* Pt2B (platinum boride) (P63/mmc, No. 194), (0001) slab: RPA, on RPBE's structures hydrogen adsorption energy in the random phase approximation -0.52 eV
* Ba3La4O9 (barium lanthanum oxide) (R3, No. 146), sodium at an interstitial site: the study of a defect (r²SCAN, against HSE06's band edges) mid-gap defect formation energy in the most favourable chemical-potential limit -0.20 eV, midgap interstitial formation energy E_form relative to the elemental phase -0.20 eV
* Cu2Mg28AlSbO32 (Cmmm, No. 65): r²SCANh atomic volume 9.5 A^3/atom
* Cd3(BO3)2 (P-1): r²SCAN+rVV10 atomic volume 12.1 A^3/atom; vs experimental value: Cd3(BO3)2 (Pnnm): volume 11.70 Å³/atom (290 K, diffraction)
* Y17GaIr6O36 (yttrium gallium iridium oxide) (P1, No. 1), (1-10) slab: r2SCAN (remark: perhaps lowered by a distortion) surface energy per unit area 1.51 J/m^2
* Y2Cu3Si (yttrium copper silicide) (Pmm2, No. 25): r2SCAN shear modulus of elasticity 36 GPa, modulus of elasticity in tension 96 GPa
* L10 iron palladium (P4/mmm, No. 123), face: (0 0 1): a learned potential, on slabs that it relaxed and DFT didn't ⟨γ⟩_Wulff (MLIP-relaxed slabs, not DFT-relaxed) 2.19 J/m^2, area fraction of the dominant facet family in the Wulff shape (MLIP-relaxed slabs, no DFT relaxation) 42 %, flatness of the equilibrium crystal shape from slabs relaxed with a machine-learning potential rather than DFT 1, elongation of the equilibrium crystal shape from slabs relaxed with a machine-learned potential rather than DFT 1.026, sphericity of the equilibrium crystal shape from slabs relaxed with a machine-learning potential rather than DFT 0.97, area fraction of {001} facets in the Wulff shape (MLIP-relaxed slabs, no DFT relaxation) 3 %
* Ge23O44(CO4) (C2, No. 5): r²SCANh magnetic moment per atom 0.00 μB per atom
* CaAgAsO4 (Cmcm, No. 63): HSE06 calculated min. direct gap 4.10 eV
* Sc2SbS (Pnma), (102) surface: r²SCAN+rVV10 surface energy per unit area 1.12 J/m^2
* AgCuGeSe3 (Cc, No. 9): r2SCAN shear modulus of elasticity 21 GPa, modulus of elasticity in tension 56 GPa
* Hf-W compound HfW2 (I4/mmm, No. 139): r2SCAN incompressibility 211 GPa
* Ag2ZrTeO6 (R-3, No. 148), neutral vacancy on the oxygen sublattice: HSE06 vacancy-induced change in total magnetic moment 0.00 Bohr magnetons
* CuGa5O8 (F-43m), interstitial Cu: r2SCAN (remark: with the framework broken) E_bind (single Cu interstitial) -3.29 eV
* ZnBe2Te3 (zinc beryllium telluride) (Cc, No. 9): optB86b-vdW E_form -0.38 eV per atom
* 4H-silicon carbide (P63mc, No. 186): HSEsol calculated Eg 3.09 eV; vs experimental value: band gap 3.23 eV (4H, indirect)